Calculated properties

crystal, symmetry, case, method, remark, result, experiment
Zr₂CuN, "R3m, no. 160", -, GGA-PBEsol, -, lowest optical phonon frequency at Γ (imaginary shown as negative) 123.2 cm-1, -
TiW₂HfSi₄, "Pm, no. 6", -, GGA-PBEsol, -, lowest optical phonon frequency at Γ (imaginary shown as negative) 108.3 cm-1, -
CoFe₂Ge, "P4/mmm, no. 123", "+1% biaxial strain parallel to (100), zero out-of-plane strain", GGA-PBEsol, -, lowest optical phonon frequency at Γ (imaginary shown as negative) 146.9 cm-1, -
Mo₂Ti₂C₃, "C2/m, no. 12", (001) plane strained biaxially by +0.75%, GGA-PBEsol, -, lowest optical phonon frequency at Γ (imaginary shown as negative) 187.4 cm-1, -
HfWO5, Amm2, -, GGA-PBEsol, -, lowest optical phonon frequency at Γ (imaginary shown as negative) -175.2 cm-1, -
Fe2CoMn2Ni, P4mm, on the lattice of Fe2CoPt2Ni, GGA-PBEsol, doubtful, lowest optical phonon frequency at Γ (imaginary shown as negative) 74.73 cm-1, -
Y₂SrO₄, "Fd3̄m, no. 227", -, GGA-PBEsol, -, "lowest optical phonon frequency at Γ (imaginary shown as negative) 102.0 cm-1; average high-frequency dielectric constant 3.796; mean phonon thermal conductivity κ_ph at a temperature of 300 K 12.63 W m⁻¹ K⁻¹; isotopically pure lattice thermal conductivity κ_pure at 300 K, averaged over x, y and z 12.64 W m⁻¹ K⁻¹; orientationally averaged refractive index in the long-wavelength limit 1.948; refractive index difference n_e − n_o 0.000", "Y2SrO4 (Pnma): thermal conductivity 7.6 W/(m K) (polycrystal, 99% dense, 300 K, laser flash with DSC heat capacity)"
TiO2(B), C2/m, +1% uniaxial strain along [010], r²SCAN, -, lowest optical phonon frequency at Γ (imaginary shown as negative) 115.5 cm-1; average high-frequency dielectric constant 5.545; orientationally averaged refractive index in the long-wavelength limit 2.355, "unstrained TiO2 (phase not stated): refractive index 2.853 (single crystal, at 435.8 nm, 298 K); unstrained TiO2 (rutile, P42/mnm): electronic permittivity 7 (single crystal, direction not clearly stated)"
Sn₂Au, "Fm3̄m, no. 225", -, PET-OMat-S (machine-learned potential), -, lowest optical phonon frequency at Γ (imaginary shown as negative) 92.44 cm-1, -
MnTiF6, Fm-3m, -, HSE, doubtful: two programs disagree under PBEsol, lowest optical phonon frequency at Γ (imaginary shown as negative) 14.62 cm-1, -
Sc₂CdO₄, "P4̄2m, no. 111", -, r²SCAN, -, lowest optical phonon frequency at Γ (imaginary shown as negative) 104.5 cm-1, -
HfS, "I4₁md, no. 109", (001) plane strained biaxially by -2%, BEEF-vdW, -, lowest optical phonon frequency at Γ (imaginary shown as negative) 124.4 cm-1, -
ScZr2MgN, P4/mmm, +1.6% biaxial strain in the (001) plane, HISS, -, lowest optical phonon frequency at Γ (imaginary shown as negative) 188.3 cm-1, -
InYO₃, "Pnma, no. 62", -, CHGNet 0.3.0+D3(BJ) (machine-learned potential), -, lowest optical phonon frequency at Γ (imaginary shown as negative) 55.74 cm-1, -
La₂Si₂O₇, "C2/m, no. 12", in the unit cell of La₂Ti₂O₇, GGA-PBEsol, -, lowest optical phonon frequency at Γ (imaginary shown as negative) 59.14 cm-1; average high-frequency dielectric constant 3.368; orientationally averaged refractive index in the long-wavelength limit 1.835, "unstrained La2Si2O7 (phase not stated): refractive index 1.752 (at 589 nm, least principal value)"
FeTi₃, "Immm, no. 71", -, DFT-LDA, -, lowest optical phonon frequency at Γ (imaginary shown as negative) 157.3 cm-1, -
PtNiMo₂Ti₈, "I4/mmm, no. 139", (100) plane strained biaxially by -1.5%, r²SCAN, -, lowest optical phonon frequency at Γ (imaginary shown as negative) 21.77 cm-1, -
GeBiTe₂Se, "C2, no. 5", (001) plane strained biaxially by -1%, HSE06+D3(BJ), -, lowest optical phonon frequency at Γ (imaginary shown as negative) 20.97 cm-1, -
PtAu₂, "Immm, no. 71", -, r²SCAN, -, lowest optical phonon frequency at Γ (imaginary shown as negative) 78.83 cm-1; dimensionless electron–phonon coupling λ_el-ph 0.129; mean free path of electrons at 300 K 36.86 nm, -
Mg2ZnBN3, P63/mmc, -, GAM, -, lowest optical phonon frequency at Γ (imaginary shown as negative) 103.9 cm-1, -
Ti5MoCo4, P4/mmm, -0.75% biaxial strain in the (110) plane, r²SCAN, -, lowest optical phonon frequency at Γ (imaginary shown as negative) 60.15 cm-1, -
PtB, Cmcm, -, PET-OMat-S (machine-learned potential), -, lowest optical phonon frequency at Γ (imaginary shown as negative) -181.7 cm-1, -
Cd₄MgSe₂Te₃, "R3m, no. 160", at 6 GPa, HSE, -, lowest optical phonon frequency at Γ (imaginary shown as negative) 15.02 cm-1, -
YHBr2, P63/mmc, -1.2% biaxial strain in the (0001) plane, HSE06+D3, -, lowest optical phonon frequency at Γ (imaginary shown as negative) 12.62 cm-1, -